DFT results

PbHg2ZnSe4 [R3m]; r2SCAN; theoretical band-gap energy 0.40 eV
CoPtF6 [R-3]; B3LYP; theoretical band-gap energy 3.16 eV
ZrLiGe [I4/mmm]; r2SCAN; theoretical band-gap energy 0.00 eV
Na3Mn2BiO6 [C2], (001) in-plane biaxial strain of +0.75%; mBJ; theoretical band-gap energy 2.30 eV
ordered BaYO2I0.5Br0.5 [P4mm]; LDA; theoretical band-gap energy 2.47 eV
ordered Mg0.2Cd0.8Se0.4Te0.6 [R3m]; PBEsol; theoretical band-gap energy 0.34 eV
TiSn3S4Se4 [Pm], +3% uniaxial deformation along [010], cell otherwise fixed; r2SCAN+rVV10 (remark: doubtful: the gap is so narrow that the bands may be crossed or inverted); theoretical band-gap energy 0.05 eV
CsAlAsH [P3m1]; LDA; theoretical band-gap energy 1.86 eV
Ta2Nb2Ru5 [Immm]; PBEsol; theoretical band-gap energy 0.00 eV
Ti6NiAl [Pm-3], ε_biax = +1% in the (001) plane, all other strains zero; HSE06; theoretical band-gap energy 0.00 eV
Ba2MnO4 [I4/mmm]; r2SCAN (remark: doubtful); theoretical band-gap energy 0.67 eV
Bi3InSe6 [R-3m], R-3m order with 0% unlike pairs; optPBE-vdW (remark: doubtful: the cell's symmetry or starting geometry may have kept it from a lower structure); theoretical band-gap energy 0.00 eV; vs lab value: Bi1.5In0.5Se3 (alloy, R-3m): band gap 0.6 eV (film, optical)